Simulation summary

* Co3NiSn2 (P-3): r2SCAN V/N 15.3 Å³/atom
* Al1 Dy2 Fr1 O5 (R32): r2SCAN V/N 15.6 Å³/atom
* NbF (Pmmn): r2SCAN V/N 16.0 Å³/atom
* As1 Sc1 Se2 V1 (P2/m): r²SCAN+rVV10 V/N 20.9 Å³/atom
* N5 Ta3 (C2/m), without spin polarization: r2SCAN V/N 12.9 Å³/atom [observed: N5 Ta3 (Cmcm): volume = 12.73 Å³/atom (diffraction)]
* BaSrCrRuO6 (F-43m): r2SCAN V/N 12.2 Å³/atom
* Hf1 Se6 Sn1 W1 (P-1): r²SCAN+rVV10 V/N 24.4 Å³/atom
* 2H-CsNiF3: r2SCAN V/N 17.5 Å³/atom [observed: volume = 17.60 Å³/atom (diffraction)]
* zinc-blende MgSe (F-43m): r²SCAN+rVV10 V/N 26.1 Å³/atom
* Nb2 Se5 Ta1 (Cm): r²SCAN+rVV10 V/N 20.4 Å³/atom
* Ni1 Pd6 Te1 (Fm-3m): PBEsol V/N 14.9 Å³/atom
* Cu2SiO3 (P1): r2SCAN V/N 12.6 Å³/atom
* Cu2 O4 Ru1 (Imm2): r2SCAN V/N 10.6 Å³/atom
* Ga1 Mn2 Zn1 (P4/mmm): r2SCAN V/N 14.2 Å³/atom
* C1 In1 Ni1 (P4_2/mmc): r2SCAN V/N 14.3 Å³/atom
* Ba1 Hf1 Te2 (Cmcm): r2SCAN V/N 37.5 Å³/atom